Simulation summary

[HSE03] TaRuBi in F-43m: theoretical band-gap energy = 1.07 eV
[rSCAN] ZnSiPSb in I2_12_12_1: theoretical band-gap energy = 0.74 eV
[HISS+SOC] BaNiO3 in P6_3mc, +0.8% axial strain in the [1-100] direction: theoretical band-gap energy = 3.70 eV
[N12-SX] SrMoF6 in P312: theoretical band-gap energy = 2.21 eV
[GW (G₀W₀@HSE06)] RbMgAgTe2 in I-4m2, uniaxially strained by +1% along [001], zero transverse strain: theoretical band-gap energy = 2.80 eV
[HSE06+D3(BJ)] 1T-HfS2, +2.4% axial strain in the [1-100] direction: theoretical band-gap energy = 1.83 eV [measured: HfS2 (P-3m1): band gap 2.06 eV (an indirect gap, at 20 K, by optical transmittance and thermoreflectance, on a single crystal)]
[r2SCAN] Sn7Si in I-42m: theoretical band-gap energy = 0.00 eV
[HSE06] MnIr in Pmma (remark: not the ground state; doubtful): theoretical band-gap energy = 0.00 eV
[HSE06] SnZnTe2 in P3m1: theoretical band-gap energy = 0.54 eV
[r2SCAN] ZrWIr6 in P4/mmm, keeping the TaWIr6 lattice: theoretical band-gap energy = 0.00 eV
[optB86b-vdW] ScSbMn2O6 in R3 (remark: not the ground state): theoretical band-gap energy = 1.09 eV
[DD-RSH-CAM] Zn4S2SeTe in Pm, -1.6% axial strain in the [100] direction: theoretical band-gap energy = 2.48 eV
[HSE06] ScHfZnCd in P4mm: theoretical band-gap energy = 0.00 eV
[HSE06] Cs2PbCl6 in P-3m1: theoretical band-gap energy = 2.74 eV
[PBEsol+DMFT] NiPd2Zn in Fm-3m, keeping the NiAu2Zn lattice: theoretical band-gap energy = 0.00 eV
[optB88-vdW] VPd3 in Pm-3m: theoretical band-gap energy = 0.00 eV